Simulation summary

Sc (Im-3m) by DFT (PBE) → volume 24.9 Å³ per atom [measured: Sc (P63/mmc): volume = 24.97 Å³/atom (diffraction)]
Li4YTaO6 (C2), +2.4% uniaxial strain along [100], other dimensions held by DFT (PBEsol) → mean electron effective mass 0.85 electron masses